DFT results

Compound & Space group & Case & Functional & Remark & Calculated VBM–CBM gap [eV] & lab value \\
\hline
Ta$_2$MnO$_6$ & C2/m, No. 12 & - & HSE06 hybrid DFT & - & 3.75 & - \\
Al$_2$Pt$_2$Ir & P$\bar{3}$m1, No. 164 & 5 GPa & DFT-LDA & - & 0.00 & - \\
SrB$_2$PtO$_6$ & R$\bar{3}$, No. 148 & 8 GPa & HSE06 hybrid DFT & - & 4.16 & - \\
ε-InSe & - & - & HLE17 & - & 0.87 & band gap 1.31 eV (4 K, near-band-edge photoluminescence peak) \\
GaAgPtPd & I4/mmm, No. 139 & - & r²SCAN+SOC & - & 0.00 & - \\
cubic CaF$_2$ & - & - & HISS & - & 10.60 & band gap 12.1 eV (bulk) \\
Cs$_2$Ge$_2$BrCl$_5$ & Cm, No. 8 & - & GW (G₀W₀@HSE06) & - & 4.74 & - \\
Ge$_2$BiSbSe$_5$ & R3m, No. 160 & - & HSE12+SOC & doubtful: the gap is so narrow that the bands may be crossed or inverted & 0.04 & - \\